Relaxed structures from a DFT study of interstitial W in In2O3 (Ia-3)

They can include metastable forms and reference structures, such as a clean host or a free molecule. Learned potentials proposed many of the starting structures, and made any amorphous part.

A periodic cell (In64O96W, charge +4), relaxed in r2SCAN with forces of up to 0.13 eV/Å left:
161
Lattice="-10.1568 -10.1568 0 -10.1568 0 -10.1568 0 -10.1568 -10.1568" pbc="T T T"
O -11.556 -11.529 -19.41
O -14.257 -13.816 -18.967
O -16.568 -16.222 -18.882
In -12.393 -10.258 -17.885
In -13.034 -15.257 -17.781
In -10.125 -7.581 -17.483
In -15.25 -12.722 -17.439
O -8.705 -9.117 -16.755
O -16.572 -14.283 -16.659
O -11.187 -11.679 -16.677
O -13.861 -11.136 -16.652
O -16.127 -18.916 -16.606
O -14.247 -16.672 -16.583
O -18.897 -16.613 -16.203
O -13.809 -13.921 -16.219
O -11.572 -8.781 -16.062
In -9.58 -10.723 -15.795
In -12.732 -12.406 -15.267
In -7.496 -7.924 -15.332
In -10.14 -5.118 -15.254
In -12.686 -17.455 -15.247
In -15.217 -15.249 -15.245
In -17.769 -13.053 -15.244
In -15.199 -10.172 -15.245
O -13.823 -18.994 -14.268
O -16.635 -16.582 -14.272
W -11.148 -9.134 -14.275
O -13.512 -8.896 -14.301
O -11.52 -13.782 -14.243
O -8.636 -11.616 -14.193
O -11.098 -6.973 -14.018
O -11.114 -16.641 -13.906
O -16.196 -13.817 -13.911
O -14.216 -11.611 -13.872
O -11.526 -10.911 -13.862
O -6.516 -9.178 -13.859
O -13.874 -16.211 -13.824
O -18.979 -14.322 -13.817
O -8.78 -14.349 -13.83
O -9.346 -8.813 -13.822
In -15.211 -17.783 -13.041
In -10.042 -12.823 -12.984
In -12.343 -15.258 -12.696
In -17.39 -15.229 -12.709
In -2.861 -10.181 -12.699
In -12.402 -5.056 -12.657
In -7.913 -10.191 -12.649
In -13.213 -10.243 -12.531
In -10.138 -17.785 -12.368
In -15.247 -12.746 -12.349
In -5.074 -12.7 -12.345
In -10.048 -7.484 -12.145
O -11.419 -9.214 -11.828
O -11.479 -19.359 -11.565
O -8.806 -16.225 -11.584
O -13.87 -14.276 -11.587
O -16.547 -11.131 -11.597
O -6.401 -11.146 -11.57
O -11.114 -13.836 -11.492
O -19.312 -11.607 -11.482
O -9.183 -11.579 -11.518
O -4.105 -8.753 -11.51
O -14.258 -8.719 -11.484
O -6.035 -6.517 -11.513
O -8.761 -5.973 -11.528
O -11.127 -3.668 -11.506
O -11.593 -6.402 -11.163
O -11.562 -16.598 -11.127
O -16.646 -13.911 -11.125
O -6.51 -13.903 -11.128
O -3.648 -11.505 -11.133
O -8.688 -8.811 -11.131
O -13.857 -11.553 -11.046
In -7.605 -17.438 -10.169
In -15.215 -15.253 -10.171
In -10.142 -15.254 -10.161
In -17.757 -12.37 -10.169
In -20.278 -10.168 -10.163
In -10.144 -10.177 -10.171
In -5.069 -10.17 -10.164
In -2.534 -7.971 -10.177
In -12.696 -7.949 -10.16
In -12.717 -2.896 -10.174
In -5.095 -15.228 -10.134
In -12.676 -13.075 -10.14
In -7.596 -12.37 -10.131
In -15.25 -10.169 -10.132
In -7.563 -7.271 -10.129
In -10.146 -5.054 -10.139
O -8.728 -13.901 -9.192
O -11.571 -11.499 -9.213
O -16.623 -8.804 -9.215
O -6.498 -8.84 -9.185
O -13.791 -6.415 -9.212
O -3.64 -6.441 -9.194
O -8.698 -3.758 -9.194
O -11.121 -8.729 -8.904
O -9.164 -16.658 -8.832
O -14.265 -13.818 -8.826
O -16.195 -11.616 -8.833
O -6.033 -11.589 -8.812
O -13.872 -9.198 -8.755
O -9.19 -6.519 -8.838
O -11.511 -4.142 -8.762
O -11.475 -14.277 -8.73
O -8.807 -11.129 -8.747
O -3.733 -9.197 -8.748
O -0.981 -8.786 -8.718
O -6.404 -6.047 -8.74
O -8.824 -0.974 -8.661
In -10.159 -2.624 -8.061
In -10.143 -12.702 -7.962
In -15.192 -7.61 -7.98
In -5.092 -7.638 -7.997
In -17.324 -10.153 -7.699
In -2.888 -5.055 -7.669
In -7.942 -15.222 -7.637
In -12.353 -10.181 -7.629
In -7.262 -10.174 -7.611
In -7.947 -5.096 -7.627
In -10.145 -7.635 -7.296
In -5.064 -2.55 -7.285
O -13.905 -11.157 -6.519
O -8.8 -9.192 -6.509
O -4.211 -6.431 -6.485
O -11.48 -6.054 -6.515
O -1.361 -6.083 -6.525
O -6.401 -4.114 -6.534
O -9.188 -13.841 -6.421
O -11.128 -11.607 -6.422
O -6.002 -8.745 -6.41
O -9.185 -3.593 -6.406
O -11.567 -8.834 -6.08
O -8.706 -6.412 -6.07
O -6.473 -11.508 -6.037
O -3.635 -3.762 -6.041
O -6.573 -1.331 -6.046
In -2.732 -7.087 -5.194
In -12.682 -12.392 -5.079
In -10.14 -10.18 -5.086
In -7.592 -7.966 -5.096
In -10.148 -5.089 -5.108
In -5.107 -5.051 -5.081
In -7.537 -2.99 -5.071
In -5.068 -0.037 -5.08
O -8.715 -11.52 -4.101
O -6.47 -6.441 -4.111
O -1.428 -3.887 -4.101
O -11.485 -11.197 -3.658
O -9.143 -8.75 -3.743
O -6.022 -3.686 -3.715
O -4.106 -1.449 -3.746
O -6.313 -9.195 -3.646
O -3.739 -6.053 -3.637
In -10.125 -12.73 -2.875
In -5.074 -7.611 -2.861
In -7.928 -10.168 -2.548
In -7.251 -5.118 -2.517
O -3.765 -4.117 -1.413
O -6.023 -6.515 -1.329
O -8.713 -8.835 -0.967

A periodic cell (In64O96W, charge +3, atomic moments summing to 0.9 μB), relaxed in r2SCAN with forces of up to 0.12 eV/Å left:
161
Lattice="-10.1568 -10.1568 0 -10.1568 0 -10.1568 0 -10.1568 -10.1568" pbc="T T T"
O -11.589 -11.493 -19.343
O -16.685 -16.204 -18.954
O -14.307 -13.814 -18.978
In -13.047 -15.246 -17.773
In -12.357 -10.181 -17.777
In -15.202 -12.704 -17.385
In -10.214 -7.641 -17.371
O -16.556 -14.251 -16.654
O -13.905 -11.112 -16.659
O -8.806 -9.155 -16.694
O -16.206 -18.886 -16.587
O -14.281 -16.656 -16.585
O -11.114 -11.59 -16.573
O -18.902 -16.573 -16.277
O -13.793 -13.915 -16.191
O -11.624 -8.818 -16.219
In -12.747 -12.319 -15.283
In -10.141 -10.095 -15.311
In -7.602 -7.943 -15.258
In -12.712 -17.435 -15.243
In -15.243 -15.242 -15.228
In -17.768 -13.031 -15.202
In -15.246 -10.169 -15.223
O -13.805 -18.961 -14.262
O -16.677 -16.57 -14.275
O -8.74 -11.476 -14.3
O -13.811 -8.826 -14.28
O -11.572 -13.826 -14.243
O -16.212 -13.828 -13.884
O -14.277 -11.59 -13.887
O -11.586 -10.966 -13.931
O -9.175 -8.721 -13.919
O -11.128 -6.513 -13.9
O -11.125 -16.596 -13.788
O -13.897 -16.207 -13.82
O -18.984 -14.275 -13.823
O -6.398 -9.184 -13.827
O -8.777 -14.278 -13.65
In -10.333 -12.444 -13.254
In -15.247 -17.771 -13.045
In -12.395 -15.189 -12.758
In -17.454 -15.252 -12.688
In -13.084 -10.124 -12.688
In -7.927 -10.13 -12.736
In -2.864 -10.135 -12.711
In -12.369 -5.08 -12.68
In -10.138 -17.828 -12.398
In -15.268 -12.69 -12.361
In -5.052 -12.658 -12.386
In -10.167 -7.634 -12.363
O -11.494 -19.272 -11.568
O -13.843 -14.249 -11.575
O -16.586 -11.135 -11.565
O -6.399 -11.094 -11.572
O -11.492 -9.229 -11.578
O -8.832 -6.081 -11.568
In -8.817 -13.897 -11.494
O -9.198 -11.74 -11.537
O -19.354 -11.568 -11.485
O -14.278 -8.714 -11.477
O -4.077 -8.697 -11.506
O -6.058 -6.515 -11.5
O -11.158 -3.67 -11.481
O -8.928 -16.101 -11.415
O -11.022 -13.974 -11.382
O -16.647 -13.907 -11.117
O -6.662 -13.857 -11.117
O -13.817 -11.477 -11.142
O -3.642 -11.474 -11.14
O -8.726 -8.893 -11.142
O -11.598 -6.442 -11.124
O -11.561 -16.515 -10.936
In -7.561 -17.472 -10.2
In -5.089 -15.231 -10.155
In -12.749 -12.995 -10.175
In -15.242 -10.164 -10.15
In -10.157 -10.166 -10.161
In -5.017 -10.083 -10.172
In -7.633 -7.291 -10.157
In -5.087 -5.096 -10.163
In -17.781 -12.376 -10.14
In -12.697 -7.969 -10.145
In -2.564 -8.023 -10.099
In -10.174 -5.096 -10.139
In -12.711 -2.873 -10.147
In -10.15 -0.01 -10.14
In -7.367 -12.138 -9.978
W -10.4 -15.474 -9.922
O -8.894 -14.003 -9.295
O -11.518 -11.605 -9.189
O -16.65 -8.817 -9.184
O -6.512 -8.82 -9.198
O -13.86 -6.428 -9.193
O -3.65 -6.428 -9.208
O -8.746 -3.753 -9.155
O -9.382 -16.634 -8.873
O -14.192 -13.825 -8.818
O -16.193 -11.6 -8.823
O -11.12 -8.782 -8.808
O -0.948 -8.732 -8.809
O -9.189 -6.52 -8.795
O -11.434 -14.457 -8.749
O -5.887 -11.462 -8.727
O -8.75 -11.146 -8.741
O -13.884 -9.203 -8.736
O -3.739 -9.176 -8.69
O -6.412 -6.051 -8.724
O -11.518 -4.111 -8.714
O -8.812 -0.979 -8.721
In -15.227 -7.635 -7.957
In -5.101 -7.617 -7.956
In -10.111 -12.638 -7.921
In -10.156 -2.555 -7.945
In -7.919 -15.215 -7.567
In -17.424 -10.17 -7.621
In -12.356 -10.149 -7.6
In -7.24 -10.11 -7.566
In -7.95 -5.089 -7.602
In -2.941 -5.136 -7.592
In -10.166 -7.62 -7.267
In -5.056 -2.526 -7.292
O -9.172 -13.816 -6.469
O -13.883 -11.131 -6.509
O -8.835 -9.201 -6.519
O -11.506 -6.044 -6.455
O -1.349 -6.028 -6.5
O -6.393 -4.098 -6.515
O -11.129 -11.574 -6.418
O -6.032 -8.735 -6.407
O -4.097 -6.546 -6.418
O -9.171 -3.647 -6.342
O -3.619 -3.729 -6.078
O -6.486 -1.322 -6.052
O -6.511 -11.505 -6.035
O -11.578 -8.808 -6.033
O -8.734 -6.414 -6.007
In -12.692 -12.348 -5.066
In -10.162 -10.166 -5.071
In -15.215 -10.139 -5.097
In -7.625 -8.007 -5.111
In -2.537 -7.28 -5.056
In -10.152 -5.08 -5.071
In -5.003 -5.065 -5.14
In -0.016 -5.073 -5.067
In -7.578 -2.85 -5.105
O -6.383 -6.51 -4.269
O -8.748 -11.508 -4.1
O -1.436 -3.735 -4.097
O -9.172 -8.74 -3.758
O -6.014 -3.665 -3.759
O -4.105 -1.408 -3.758
O -11.491 -11.117 -3.637
O -6.425 -9.199 -3.643
O -3.741 -6.038 -3.644
In -10.173 -12.704 -2.859
In -5.031 -7.669 -2.915
In -7.061 -5.258 -2.791
In -7.952 -10.19 -2.545
O -6.071 -6.495 -1.407
O -3.814 -4.095 -1.43
O -8.737 -8.766 -0.984

A periodic cell (In32O48W, charge +6), relaxed in HSE06 with forces of up to 0.14 eV/Å left:
81
Lattice="0 0 -10.1568 0 10.1568 0 10.1568 0 0" pbc="T T T"
In 5.129 5.138 -10.15
O 3.129 1.323 -9.172
O 6.489 3.748 -9.171
O 1.409 6.402 -9.157
O 8.682 8.694 -9.144
W 1.128 1.118 -9.049
O 1.264 9.423 -8.97
O 9.435 1.183 -8.923
O 6.413 1.011 -8.767
O 1.006 3.107 -8.841
O 8.832 5.942 -8.762
O 6.051 6.507 -8.796
O 4.073 8.761 -8.8
O 3.753 4.116 -8.705
In 5.144 2.616 -7.88
In 10.055 7.476 -7.896
In 7.259 5.1 -7.594
In 7.93 10.116 -7.609
In 2.298 5.14 -7.55
In 3.154 10.053 -7.428
In 5.14 7.596 -7.242
O 1.338 1.001 -7.057
In 10.066 2.741 -7.021
O 3.794 6.076 -6.475
O 6.422 9.208 -6.504
O 4.125 1.462 -6.42
O 6.082 3.69 -6.383
O 8.792 4.216 -6.423
O 1.006 6.484 -6.418
O 9.199 8.755 -6.434
O 8.773 1.367 -6.107
O 1.473 3.748 -6.051
O 6.54 6.44 -6.045
O 3.753 8.783 -5.95
In 2.582 7.253 -5.064
In 7.615 7.956 -5.059
In 5.144 0.017 -5.044
In 2.626 2.288 -5.03
In 7.604 2.925 -5.037
In 0.025 5.124 -5.03
In 5.139 5.131 -5.037
In 10.083 10.139 -5.039
O 1.413 8.824 -4.222
O 6.517 1.371 -4.125
O 3.699 3.786 -4.093
O 8.74 6.424 -4.116
O 1.017 1.402 -3.765
O 9.216 3.664 -3.753
O 3.756 0.998 -3.683
O 1.379 6.043 -3.658
O 4.13 6.531 -3.727
O 6.058 8.732 -3.743
O 6.448 4.122 -3.638
O 8.828 9.197 -3.593
In 0.019 7.556 -2.997
In 5.109 2.575 -2.917
In 2.277 10.049 -2.688
In 7.176 0.011 -2.612
In 2.933 5.132 -2.571
In 7.964 5.108 -2.56
In 10.125 2.559 -2.245
In 5.115 7.609 -2.21
O 8.704 1.024 -1.495
O 1.028 8.675 -1.468
O 4.225 3.745 -1.385
O 1.375 4.062 -1.402
O 6.431 6.051 -1.435
O 3.739 9.19 -1.413
O 5.95 1.406 -1.345
O 9.204 6.573 -1.346
O 8.762 3.733 -0.977
O 3.67 6.415 -0.959
O 6.581 8.823 -0.969
O 1.209 1.25 -0.745
In 9.587 9.584 -0.583
In 7.482 2.272 -0.122
In 2.75 3.141 -0.114
In 10.148 5.128 -0.092
In 7.562 7.169 0.001
In 2.565 7.922 -0.049
In 5.131 10.079 -0.027

A periodic cell (In32O48W, charge +5, net moment 1 μB), relaxed in HSE06 with forces of up to 0.14 eV/Å left:
81
Lattice="0 0 -10.1568 0 10.1568 0 10.1568 0 0" pbc="T T T"
In 5.128 5.135 -10.142
In 7.572 7.186 -10.145
O 3.196 1.28 -9.182
O 6.493 3.752 -9.158
W 1.1 1.099 -9.065
O 1.416 6.403 -9.144
O 8.687 8.724 -9.127
O 0.982 3.187 -8.88
O 1.326 9.381 -8.858
O 9.381 1.302 -8.837
O 6.056 6.509 -8.789
O 4.093 8.745 -8.783
O 6.405 1.019 -8.747
O 3.75 4.107 -8.712
O 8.836 5.965 -8.743
In 5.122 2.607 -7.877
In 10.079 7.509 -7.893
In 2.286 5.123 -7.554
In 7.257 5.106 -7.585
In 7.929 10.144 -7.588
In 3.102 10.038 -7.424
In 5.139 7.602 -7.234
In 10.038 2.738 -7.061
O 1.284 0.983 -6.973
O 3.786 6.071 -6.476
O 6.423 9.216 -6.489
O 4.107 1.45 -6.412
O 6.071 3.686 -6.378
O 8.784 4.221 -6.414
O 1.005 6.493 -6.41
O 9.194 8.758 -6.422
O 8.747 1.379 -6.069
O 1.451 3.75 -6.056
O 6.535 6.444 -6.032
O 3.749 8.783 -5.941
In 10.112 0.001 -5.064
In 2.578 7.257 -5.056
In 7.62 7.967 -5.052
In 5.135 0.02 -5.035
In 2.608 2.285 -5.041
In 7.602 2.928 -5.025
In 0.021 5.127 -5.028
In 5.129 5.129 -5.034
O 1.42 8.835 -4.197
O 6.51 1.373 -4.107
O 3.687 3.785 -4.092
O 8.737 6.434 -4.099
O 1.019 1.415 -3.759
O 3.753 1.005 -3.67
O 9.216 3.674 -3.741
O 1.373 6.055 -3.653
O 4.131 6.534 -3.718
O 6.063 8.737 -3.728
O 6.445 4.13 -3.628
O 8.838 9.215 -3.591
In 0.018 7.572 -2.976
In 5.107 2.577 -2.906
In 2.27 10.078 -2.654
In 7.186 0.017 -2.59
In 2.929 5.138 -2.56
In 7.968 5.11 -2.543
In 10.144 2.575 -2.235
In 5.111 7.619 -2.195
O 8.726 1.035 -1.476
O 4.222 3.749 -1.38
O 1.38 4.092 -1.416
O 6.435 6.063 -1.426
O 1.035 8.687 -1.437
O 3.74 9.193 -1.405
O 5.966 1.419 -1.327
O 9.216 6.572 -1.324
O 8.758 3.74 -0.97
O 3.674 6.422 -0.946
O 6.572 8.839 -0.947
O 1.306 1.325 -0.78
In 9.624 9.624 -0.537
In 7.509 2.269 -0.084
In 2.741 3.101 -0.124
In 0.002 5.098 -0.051
In 2.575 7.928 -0.018
In 5.097 10.113 -0.004

A periodic cell (In32O48W, charge +4), relaxed in HSE06:
81
Lattice="0 0 -10.1568 0 10.1568 0 10.1568 0 0" pbc="T T T"
In 5.066 10.149 -10.155
In 5.115 5.138 -10.148
In 7.564 7.191 -10.149
O 3.443 1.296 -9.205
O 6.468 3.746 -9.182
W 1.013 1.024 -9.143
O 1.392 6.475 -9.142
O 8.674 8.71 -9.119
O 0.955 3.403 -8.876
O 6.481 1.019 -8.77
O 6.058 6.497 -8.79
O 4.118 8.726 -8.788
O 1.457 9.424 -8.788
O 9.411 1.379 -8.704
O 3.755 4.151 -8.704
O 8.809 5.948 -8.744
In 5.1 2.579 -7.928
In 10.036 7.47 -7.884
In 2.241 5.104 -7.578
In 7.245 5.082 -7.587
In 7.928 10.152 -7.57
In 3.111 10.094 -7.441
In 5.122 7.595 -7.246
In 10.088 2.725 -7.049
O 1.288 0.958 -6.745
O 3.759 6.061 -6.485
O 6.42 9.204 -6.489
O 4.146 1.459 -6.403
O 6.058 3.674 -6.406
O 8.786 4.204 -6.417
O 0.982 6.47 -6.415
O 9.187 8.746 -6.436
O 8.726 1.375 -6.04
O 1.459 3.759 -6.017
O 6.522 6.439 -6.032
O 3.743 8.79 -5.961
In 10.149 0.008 -5.1
In 2.583 2.239 -5.061
In 5.11 5.11 -5.053
In 2.577 7.248 -5.079
In 7.619 7.967 -5.054
In 5.137 0.014 -5.047
In 7.593 2.917 -5.041
In 0.015 5.116 -5.024
O 1.418 8.808 -4.21
O 6.496 1.372 -4.106
O 3.675 3.758 -4.103
O 8.734 6.432 -4.104
O 3.747 0.982 -3.692
O 1.02 1.392 -3.685
O 9.204 3.673 -3.742
O 1.373 6.057 -3.666
O 4.131 6.523 -3.723
O 6.058 8.735 -3.731
O 6.439 4.131 -3.641
O 8.839 9.208 -3.621
In 0.014 7.562 -2.969
In 5.084 2.576 -2.916
In 2.278 10.037 -2.689
In 7.194 0.014 -2.601
In 2.918 5.122 -2.568
In 7.968 5.107 -2.543
In 10.153 2.591 -2.237
In 5.109 7.62 -2.195
O 8.716 1.044 -1.491
O 5.956 1.418 -1.356
O 4.205 3.745 -1.376
O 1.377 4.116 -1.434
O 6.432 6.059 -1.429
O 1.044 8.672 -1.449
O 3.727 9.186 -1.416
O 9.21 6.54 -1.324
O 8.747 3.725 -0.976
O 3.673 6.42 -0.959
O 6.544 8.839 -0.954
O 1.385 1.452 -0.742
In 9.632 9.631 -0.53
In 7.475 2.277 -0.123
In 2.73 3.108 -0.071
In 0.009 5.06 -0.015
In 2.592 7.926 -0.009

A periodic cell (In32O48W, charge +3, net moment 1 μB), relaxed in HSE06 with forces of up to 0.12 eV/Å left:
81
Lattice="0 0 -10.1568 0 10.1568 0 10.1568 0 0" pbc="T T T"
In 5.068 10.134 -10.151
In 5.13 5.125 -10.145
In 7.578 7.196 -10.147
O 3.272 1.235 -9.207
O 6.498 3.749 -9.163
W 1.021 1.024 -9.144
O 1.423 6.406 -9.141
O 8.655 8.719 -9.101
O 0.954 3.249 -8.928
O 9.346 1.392 -8.76
O 6.062 6.497 -8.791
O 4.116 8.718 -8.782
O 1.401 9.35 -8.769
O 6.41 1.022 -8.74
O 3.759 4.106 -8.707
O 8.839 5.963 -8.74
In 5.115 2.592 -7.889
In 10.082 7.523 -7.903
In 2.276 5.117 -7.567
In 7.264 5.098 -7.588
In 7.927 10.153 -7.58
In 3.078 10.057 -7.44
In 5.139 7.603 -7.241
In 10.056 2.724 -7.085
O 1.238 0.961 -6.913
O 3.782 6.069 -6.479
O 6.417 9.216 -6.482
O 4.104 1.454 -6.403
O 6.067 3.682 -6.382
O 8.789 4.211 -6.419
O 1.001 6.499 -6.413
O 9.188 8.749 -6.418
O 1.454 3.76 -6.059
O 8.723 1.381 -6.045
O 6.535 6.442 -6.032
O 3.743 8.79 -5.952
In 10.132 0.011 -5.092
In 2.575 7.264 -5.064
In 7.625 7.973 -5.053
In 5.125 0.018 -5.034
In 2.595 2.275 -5.048
In 7.603 2.921 -5.025
In 0.018 5.129 -5.038
In 5.124 5.124 -5.038
O 1.422 8.838 -4.199
O 6.498 1.371 -4.102
O 3.682 3.781 -4.094
O 8.736 6.435 -4.099
O 1.022 1.422 -3.753
O 3.75 1 -3.664
O 9.216 3.682 -3.746
O 1.372 6.061 -3.664
O 4.131 6.534 -3.72
O 6.063 8.736 -3.728
O 6.443 4.13 -3.628
O 8.841 9.217 -3.609
In 0.015 7.578 -2.965
In 5.099 2.574 -2.899
In 7.197 0.015 -2.585
In 2.922 5.138 -2.559
In 2.261 10.079 -2.642
In 7.973 5.109 -2.538
In 10.152 2.583 -2.237
In 5.11 7.625 -2.189
O 8.723 1.061 -1.508
O 4.212 3.743 -1.372
O 1.382 4.112 -1.44
O 6.435 6.063 -1.427
O 1.061 8.657 -1.441
O 3.744 9.185 -1.414
O 5.966 1.422 -1.326
O 9.218 6.552 -1.321
O 8.749 3.744 -0.976
O 3.681 6.416 -0.947
O 6.554 8.841 -0.945
O 1.397 1.398 -0.808
In 9.637 9.637 -0.522
In 7.523 2.259 -0.081
In 2.728 3.077 -0.102
In 0.011 5.069 -0.031
In 2.583 7.926 -0.01

A periodic cell (In32O48W, charge +2, net moment 2 μB), relaxed in HSE06 with forces of up to 0.12 eV/Å left:
81
Lattice="0 0 -10.1568 0 10.1568 0 10.1568 0 0" pbc="T T T"
In 5.115 5.115 -10.154
O 3.29 1.258 -9.167
O 6.485 3.741 -9.172
O 1.427 6.38 -9.158
O 8.663 8.742 -9.131
W 1.098 1.147 -9.017
O 0.947 3.344 -8.891
O 9.331 1.37 -8.844
O 6.058 6.488 -8.805
O 4.146 8.698 -8.793
O 1.372 9.266 -8.804
O 6.401 1.012 -8.746
O 3.741 4.088 -8.742
O 8.835 5.99 -8.737
In 5.077 2.565 -7.91
In 10.132 7.565 -7.93
In 2.245 5.086 -7.592
In 7.249 5.093 -7.611
In 7.928 10.148 -7.6
In 3.069 9.966 -7.464
In 5.138 7.577 -7.245
In 9.996 2.766 -7.11
O 1.294 0.998 -6.979
O 3.761 6.04 -6.496
O 6.42 9.203 -6.49
O 4.084 1.402 -6.415
O 6.043 3.659 -6.401
O 8.746 4.231 -6.404
O 0.989 6.488 -6.418
O 9.19 8.758 -6.429
O 8.739 1.385 -6.073
O 1.418 3.742 -6.057
O 6.52 6.426 -6.037
O 3.749 8.75 -5.949
In 10.119 0.001 -5.083
In 2.586 2.257 -5.07
In 5.104 5.102 -5.057
In 2.556 7.246 -5.07
In 7.619 7.966 -5.07
In 5.117 0.004 -5.041
In 7.586 2.912 -5.032
In 0.008 5.125 -5.036
O 1.419 8.837 -4.194
O 6.501 1.354 -4.108
O 3.669 3.764 -4.109
O 8.724 6.43 -4.103
O 1.006 1.421 -3.783
O 3.743 0.991 -3.668
O 9.201 3.67 -3.745
O 1.359 6.058 -3.662
O 4.121 6.517 -3.73
O 6.055 8.724 -3.733
O 6.429 4.119 -3.641
O 8.825 9.206 -3.626
In 0 7.577 -2.965
In 5.093 2.555 -2.908
In 2.913 5.129 -2.567
In 2.239 10.105 -2.617
In 7.199 10.153 -2.578
In 7.964 5.094 -2.54
In 10.149 2.567 -2.234
In 5.091 7.619 -2.193
O 8.732 1.026 -1.494
O 4.203 3.732 -1.394
O 1.372 4.105 -1.448
O 6.426 6.054 -1.433
O 1.041 8.651 -1.444
O 3.734 9.19 -1.412
O 5.975 1.416 -1.333
O 9.206 6.534 -1.332
O 8.745 3.733 -0.978
O 3.669 6.417 -0.956
O 6.533 8.824 -0.955
O 1.327 1.334 -0.836
In 9.704 9.671 -0.482
In 7.532 2.246 -0.068
In 2.705 3.052 -0.146
In 0.001 5.07 -0.025
In 7.581 7.2 0
In 2.568 7.933 -0.002
In 5.07 10.129 -0.001

A periodic cell (In32O48W, charge +2), relaxed in HSE06 with forces of up to 0.23 eV/Å left:
81
Lattice="0 0 -10.1568 0 10.1568 0 10.1568 0 0" pbc="T T T"
In 5.129 5.123 -10.146
In 7.58 7.2 -10.149
In 5.062 10.145 -10.149
W 0.994 1.009 -9.159
O 3.342 1.249 -9.208
O 6.496 3.75 -9.169
O 1.423 6.414 -9.142
O 8.65 8.72 -9.087
O 0.944 3.29 -8.924
O 6.061 6.498 -8.792
O 4.112 8.716 -8.782
O 1.413 9.368 -8.762
O 6.423 1.021 -8.74
O 9.358 1.406 -8.748
O 3.762 4.119 -8.703
O 8.833 5.964 -8.74
In 5.108 2.582 -7.904
In 10.08 7.521 -7.906
In 2.265 5.116 -7.571
In 7.261 5.095 -7.593
In 7.923 10.15 -7.575
In 3.081 10.075 -7.448
In 5.131 7.603 -7.244
In 10.071 2.725 -7.081
O 1.242 0.958 -6.88
O 3.775 6.067 -6.478
O 6.412 9.211 -6.479
O 4.111 1.456 -6.396
O 6.062 3.68 -6.391
O 8.788 4.209 -6.423
O 0.996 6.5 -6.411
O 9.188 8.748 -6.416
O 8.722 1.383 -6.049
O 1.457 3.766 -6.05
O 6.529 6.441 -6.034
O 3.736 8.793 -5.959
In 10.142 0.014 -5.102
In 2.589 2.265 -5.051
In 2.572 7.264 -5.065
In 7.625 7.975 -5.055
In 5.122 0.016 -5.034
In 7.6 2.918 -5.033
In 0.016 5.131 -5.04
In 5.119 5.118 -5.044
O 1.421 8.832 -4.198
O 6.498 1.37 -4.103
O 3.682 3.774 -4.096
O 8.734 6.435 -4.101
O 9.21 3.685 -3.752
O 3.751 0.996 -3.663
O 1.023 1.421 -3.744
O 1.371 6.06 -3.662
O 4.129 6.528 -3.72
O 6.061 8.735 -3.728
O 6.442 4.129 -3.634
O 8.842 9.219 -3.62
In 0.013 7.58 -2.961
In 5.098 2.57 -2.898
In 7.203 0.013 -2.583
In 2.918 5.129 -2.558
In 2.261 10.074 -2.646
In 7.975 5.108 -2.537
In 10.148 2.588 -2.244
In 5.109 7.626 -2.187
O 8.727 1.074 -1.511
O 4.207 3.737 -1.37
O 1.384 4.101 -1.44
O 6.435 6.061 -1.427
O 1.073 8.653 -1.441
O 3.747 9.185 -1.416
O 5.97 1.421 -1.333
O 9.221 6.541 -1.32
O 8.746 3.746 -0.977
O 3.682 6.411 -0.952
O 6.545 8.842 -0.943
O 1.41 1.402 -0.782
In 9.622 9.621 -0.535
In 7.521 2.257 -0.084
In 2.727 3.077 -0.081
In 0.013 5.057 -0.018
In 2.587 7.922 -0.012

A periodic cell (In32O48W, charge +3, net moment 3 μB), relaxed in HSE06 with forces of up to 0.16 eV/Å left:
81
Lattice="0 0 -10.1568 0 10.1568 0 10.1568 0 0" pbc="T T T"
In 5.133 5.136 -10.149
O 3.373 1.302 -9.203
O 6.495 3.75 -9.168
O 1.422 6.388 -9.153
O 8.674 8.727 -9.132
W 1.177 1.181 -9.02
O 1.341 9.343 -8.859
O 9.284 1.357 -8.79
O 1.008 3.212 -8.844
O 6.066 6.51 -8.798
O 4.114 8.726 -8.785
O 6.394 1.008 -8.732
O 3.748 4.121 -8.74
O 8.841 5.975 -8.74
In 5.091 2.578 -7.915
In 10.11 7.546 -7.919
In 7.945 0.007 -7.593
In 2.261 5.096 -7.569
In 7.25 5.099 -7.601
In 3.081 10.024 -7.456
In 5.137 7.599 -7.241
In 9.97 2.707 -7.077
O 1.282 1.002 -6.885
O 3.769 6.059 -6.487
O 6.428 9.212 -6.489
O 4.099 1.427 -6.412
O 6.046 3.671 -6.397
O 8.755 4.219 -6.406
O 0.997 6.496 -6.416
O 9.201 8.76 -6.429
O 1.406 3.747 -6.064
O 8.714 1.375 -6.011
O 6.523 6.437 -6.036
O 3.739 8.775 -5.955
In 10.129 0.006 -5.077
In 2.579 2.26 -5.072
In 5.109 5.112 -5.052
In 2.562 7.258 -5.064
In 7.623 7.973 -5.066
In 5.125 0.014 -5.039
In 7.58 2.925 -5.018
In 0.011 5.126 -5.035
O 1.422 8.836 -4.182
O 6.498 1.363 -4.096
O 3.668 3.769 -4.11
O 8.731 6.434 -4.103
O 1.016 1.42 -3.756
O 3.747 0.999 -3.668
O 9.209 3.674 -3.732
O 1.361 6.061 -3.653
O 4.125 6.529 -3.728
O 6.059 8.737 -3.729
O 6.433 4.132 -3.636
O 8.826 9.21 -3.626
In 0 7.59 -2.96
In 5.104 2.559 -2.907
In 7.207 0.008 -2.572
In 2.921 5.138 -2.57
In 2.252 10.1 -2.627
In 7.971 5.098 -2.538
In 10.152 2.563 -2.223
In 5.1 7.628 -2.193
O 8.752 1.021 -1.482
O 4.236 3.765 -1.408
O 1.392 4.091 -1.413
O 6.437 6.066 -1.432
O 1.021 8.682 -1.43
O 3.734 9.196 -1.407
O 6.002 1.432 -1.322
O 9.21 6.539 -1.335
O 8.769 3.734 -0.962
O 3.673 6.428 -0.955
O 6.536 8.833 -0.952
O 1.359 1.313 -0.808
In 9.714 9.714 -0.426
In 2.771 3.07 -0.158
In 7.571 2.237 -0.024
In 0.005 5.091 -0.042
In 7.586 7.206 -0.003
In 2.57 7.941 -0.009
In 5.083 10.143 -0.002
